Simulation summary

formula, symmetry, theory, result, experiment
SrB3C3 clathrate, -, r2SCAN, crystal density 4.48 g/cc; ΔE vs. competing phases 391 meV/atom; cohesive energy per atom 6.14 eV per atom; electronic DOS g(E_F) 0.13 per eV per atom, -
K1 P3 Rb1, Fmmm, r2SCAN+rVV10, cell volume per atom 29.7 Å³ per atom, -
Na2 Pt1 Te2, Immm, r2SCAN, high-frequency dielectric constant 7.87, -
LaCuOSe (lanthanum copper oxyselenide), P4/nmm, HSE06, computed minimum direct band gap 2.71 eV, band gap 2.82 eV
Ba2 Ga1 O6 Ta1, Fm-3m, HSE06, computed minimum direct band gap 5.58 eV; crystal density 7.91 g/cc; ΔE vs. competing phases 6 meV/atom, -
Ca1 O6 Sr1 Te2, P1, r2SCAN, r2SCAN electronic dielectric constant 3.58, -
In1 N2 Rb3, R-3m, PBE, formation energy 0.34 eV per atom, -
Cl4 H5 N1, Cm, optB86b-vdW, formation energy -0.56 eV per atom, -